Simulation summary

Crystal; Symmetry; System; Theory; Remark; Result; lab value
In2SiS; R-3m, #166; -; hybrid DFT (HSE06); -; "D(E) averaged from about 0.2 eV below to about 0.2 eV above EF 0.333 states/eV per atom; mean magnitude of the group velocity on the Fermi surface 9.375 10⁵ m/s"; -
TaCo2P2; P-3m1; -; DFT-PBEsol; -; ΔHf -0.77 eV atom⁻¹; -
beryllium zinc telluride BeZnTe2; Pmc21, #26; -; PBEsol+D3(BJ); doubtful: it includes the strain energy of another functional's geometry; ΔHf -0.28 eV atom⁻¹; -
Eu3MgSe2Te2; R3m, #160; -; DFT (r2SCAN); -; "D(E) averaged from about 0.2 eV below to about 0.2 eV above EF 1.343 states/eV per atom; spin polarization P close to the Fermi level 99.86 %; largest atomic spin magnetic moment 6.569 μB"; -
wurtzite SiC; -; (11-20) plane strained biaxially by +0.75%; DFT (r2SCAN); -; cell volume per atom 10.5 Å³ per atom; unstrained SiC (P63mc): volume = 10.34 Å³/atom (diffraction)
W3S8O; Cmmm, #65; at 6 GPa; DFT-PBEsol; -; wavenumber of the lowest-lying optical phonon at the Brillouin zone centre (negative if imaginary) -414.9 cm^-1; -
gallium scandium aluminum nitride GaScAl2N4; Cm, #8; -; rVV10; -; CBM effective mass 0.55 m_0; -
PbGe2Te3; Cm; -; DFT-PBEsol; doubtful; harmonic average of the effective mass of holes over crystal directions 0.104 m_0; -
tin nickel nitride Sn3NiN; Cmcm, #63; -; DFT-PBEsol; -; "D(E) averaged from about 0.2 eV below to about 0.2 eV above EF 0.372 states/eV per atom; shear modulus (VRH average) 37.85 GPa; Young's modulus (Voigt–Reuss–Hill average) 101.1 GPa; polycrystalline Poisson's ratio ν (Hill average) 0.336; longitudinal sound speed in the polycrystalline material 4.286 km/s; aggregate shear-wave velocity VS 2.129 km/s"; -
NbPt2; Immm; +3% shear strain between [100] and [001]; r2SCAN+D3(BJ)+SOC; -; "D(E) averaged from about 0.2 eV below to about 0.2 eV above EF 0.519 states/eV per atom; mean magnitude of the group velocity on the Fermi surface 6.219 10⁵ m/s; E_strained − E_unstrained 3.757 meV/atom; shear stress 2.526 GPa"; -
zinc aluminum bismuth oxide Zn2AlBiO6; R3, #146; (11-20) plane strained biaxially by -3%; DFT-PBEsol; -; computed lowest direct bandgap 0.917 eV; -
Y2Sc2CSn2; I4/mmm; -; DFT (r2SCAN); -; ΔHf -1.00 eV atom⁻¹; -
chromium tin oxide CrSnO4; P213, #198; -; DFT-PBEsol; without LO-TO splitting; highest-frequency Γ mode without LO–TO splitting 910 cm^-1; -
Li2TeBr6; P-31m, #162; -; optB88-vdW; -; cell volume per atom 27.7 Å³ per atom; -
potassium sodium strontium bromide KNaSr2Br6; R3, #146; -; hybrid DFT (HSE06); -; computed Eg 5.67 eV; -
EuMn2P2; P-3m1; -; DFT-PBEsol; -; net spin moment 2.07 Bohr magnetons per atom; -
gadolinium scandium oxide GdScO3; Pnma, #62; -; B1WC; -; largest atomic spin magnetic moment 6.833 μB; -
Sr-Cd-Bi compound Sr2CdBi2; Cmc21, #36; -; hybrid DFT (HSE06); -; ΔHf -0.85 eV atom⁻¹; -
Cu-Cd compound Cu3Cd; Pm-3m, #221; constrained to the Au3Cd lattice; DFT-PBEsol; -; computed Eg 0.00 eV; -
hexagonal GaS; -; [1-100], [0001] shear strain component = +3.6%; DSH; -; computed lowest direct bandgap 3.301 eV; unstrained GaS (hexagonal layered, P63/mmc): smallest direct gap = 3.1 eV
ordered Ba0.5Sr0.5Si2; C2221, #20; -; DFT (r2SCAN); -; mean separation ⟨d⟩ between strontium and its 8 closest neighbors 3.323 Å; -
sodium lithium beryllium antimonide NaLiBe2Sb2; P-3m1, #164; +2.4% uniaxial deformation along [11-20]; hybrid DFT (HSE06); -; "computed lowest direct bandgap 2.030 eV; E_strained − E_unstrained 4.025 meV/atom; uniaxial stress (tension positive) 2.607 GPa"; -
titanium sulfide TiS2; P63mc, #186; (0001) plane strained biaxially by +2.4%; rVV10; -; wavenumber of the lowest-lying optical phonon at the Brillouin zone centre (negative if imaginary) 22.73 cm^-1; -
Ag2HgGeS2Te2; C2, #5; -; optB86b-vdW; doubtful: the gap is so narrow that the bands may be crossed or inverted; computed lowest direct bandgap 0.116 eV; -
Zr-Mo compound ZrMo5; P4/mmm, #123; -; PET-OMat-S (machine-learned potential); -; wavenumber of the lowest-lying optical phonon at the Brillouin zone centre (negative if imaginary) 92.62 cm^-1; -
In3AlP2Sb2; Pmm2, #25; -; HSE12s; -; computed Eg 0.76 eV; -
tantalum ruthenium silicide TaRu5Si4; P4/mmm, #123; at 8 GPa; AM05+SOC; -; D(E) averaged from about 0.2 eV below to about 0.2 eV above EF 0.357 states/eV per atom; -
HFeO2; P1, #1; -; MN15; -; net spin moment 0.00 Bohr magnetons per atom; -
In4GaAsSb4; R3m, #160; at 1.5 GPa; HISS; doubtful; computed Eg 0.30 eV; -
Sn5GeSi3C; Cm, #8; (001) plane strained biaxially by -3%; hybrid DFT (HSE06); -; computed Eg 0.00 eV; -
NiZnAs; P4/nmm; -; hybrid DFT (HSE06); -; computed Eg 0.00 eV; -
Ag3PS4; P-43m, #215; (111) plane strained biaxially by +1%; DFT-PBEsol; -; "E_strained − E_unstrained 1.072 meV/atom; half-trace of the in-plane stress tensor (compression negative) 0.826 GPa"; -